DFT results

Formula, Space group, System, Method, Remark, Result, observed
PbSrHfTiO₆, No. 25, -, DFT-PBEsol, without LO-TO splitting, top zone-centre optical mode 794 cm⁻¹, -
RhCo, No. 187, biaxially strained by +1.2% in the (10-10) plane, DFT-PBE, -, computed bandgap energy 0.00 eV, -
LuAlZrO₅, No. 38, pressurized to 6 GPa, DFT-r2SCAN, -, CBM effective mass 0.69 mₑ, -
GeCd₃Zn₂O₆, No. 156, -, DFT-PBE, -, electronic DOS in a window of about ±0.4 eV centered on the Fermi energy 0.066 states/eV per atom, -
ZrSi₂O₆, No. 21, biaxially strained by -3% in the (100) plane, DFT-PBEsol, -, lattice parameter along the a axis 5.341 Å; b 9.622 Å; unit-cell parameter c 5.831 Å; ρ_calc 2.698 g/cm3; average nearest-neighbor distance ⟨d_NN⟩ 1.652 Å; d_min(Si–first shell) 1.616 Å, -
Fe3Pt, P-4m2, -, DFT-PBEsol, -, ΔE_f -0.03 eV per atom, -
Zr₁₀AlGaSn₆, No. 162, -, DFT-r2SCAN, -, volume per atom 21.5 Å³/atom, -
Ag₃PO₄, No. 15, biaxially strained by -2% in the (010) plane, DFT-PBE, -, CBM effective mass 0.58 mₑ, -
TaNb₅P₆, No. 44, -, DFT-r2SCAN, -, electronic DOS in a window of about ±0.4 eV centered on the Fermi energy 0.217 states/eV per atom, -
Bi₂ScAlO₆, No. 123, -, DFT-r2SCAN, -, ΔE_f -2.17 eV per atom, -
Na₆Mn₂O₅, No. 136, -, DFT-r2SCAN, -, largest on-site spin moment 3.730 Bohr magnetons, -
ScAlSi₂O₇, No. 5, biaxially strained by -0.75% in the (100) plane, GLLB-SC, -, CBM effective mass 0.76 mₑ, -
ErFe6Ge6, P6/mmm, -, DFT-PBE, -, ΔE_f -0.29 eV per atom, -
Ga₄PAs₂Sb, No. 25, -, DFT-PBEsol, -, ΔE_f -0.25 eV per atom, -
MoTe2, -, sheet, DFT-PBEsol, -, electron affinity (EA) 3.73 eV, -
HfZrTiN₃, No. 15, -, DFT-PBEsol, -, electronic DOS in a window of about ±0.4 eV centered on the Fermi energy 0.376 states/eV per atom; relative energy E_rel (reference: Imm2 ordering) -0.756 meV/atom, -
β-NiZn, Pm-3m, -, DFT (LDA), -, volume per atom 11.0 Å³/atom, volume = 12.30 Å³/atom (diffraction)
w-BN, -, biaxially strained by -0.8% in the (10-10) plane, non-SCC DFTB (tight binding), -, volume per atom 6.3 Å³/atom, unstrained BN (F-43m): volume = 5.91 Å³/atom (diffraction)
Sn₅Ge₃Pb₄, No. 156, -, DFT (LDA), -, electronic DOS in a window of about ±0.4 eV centered on the Fermi energy 0.258 states/eV per atom, -
Fe₇Co, No. 65, -, MACE-MPA-0 (machine-learned potential), -, volume per atom 11.8 Å³/atom, -
AuBiO₂, No. 99, -, r2SCAN+D3(BJ), -, computed bandgap energy 0.00 eV, -
Na₂MoO₄, No. 227, -, DFT-PBEsol, -, hole conductivity effective mass (directional harmonic mean) 6.270 mₑ, -
MgAl₂HfO₆, No. 51, "Pmma configuration, 33% heteroatomic pairs", DFT-PBE, -, ΔE_f -2.97 eV per atom, -
MgZnSe₂, No. 166, -, HSE06@PBE, "doubtful: the step to a band edge, which was taken from another method's bands, may not hold here", computed bandgap energy 1.10 eV, -
Co4NiSn10, I4/mmm, -, DFT-PBE, -, electronic DOS in a window of about ±0.4 eV centered on the Fermi energy 0.465 states/eV per atom, -
WMoS2Te2, -, "sheet, +1% biaxial strain in its plane", DFT-PBE, -, strain energy 2.485 meV/atom; mean normal membrane stress (tension positive) 1.321 N/m, -
TiMoN₂, No. 164, in the unit cell of ZrMoN₂, DFT-PBE, -, average Fermi velocity 3.165 10⁵ m/s, -
Hf₂ZrO₆, No. 164, -, GW (G0W0 from PBE), -, computed E_g^dir 5.142 eV, -
NbW₂Mo₃C₆, No. 156, "uniaxial ε_[11-20] = +4.5%, ε_⊥ = 0", DFT-PBE, -, computed bandgap energy 0.00 eV, -
AlIn₂GaO₆, No. 146, -, DFT-PBE, -, lattice parameter along the a axis 5.287 Å; unit-cell parameter c 13.93 Å; ρ_calc 6.239 g/cm3; average nearest-neighbor distance ⟨d_NN⟩ 1.995 Å; d_min(In–first shell) 2.102 Å; maximum first-shell bond length around indium 2.312 Å, -
In₃GaSe₃S, No. 156, -, PBE+D3(BJ), -, ΔE_f -0.51 eV per atom, -
Ge₃Si₃N₈, No. 5, biaxially strained by -1.6% in the (001) plane, DFT-PBEsol, -, volume per atom 10.2 Å³/atom, -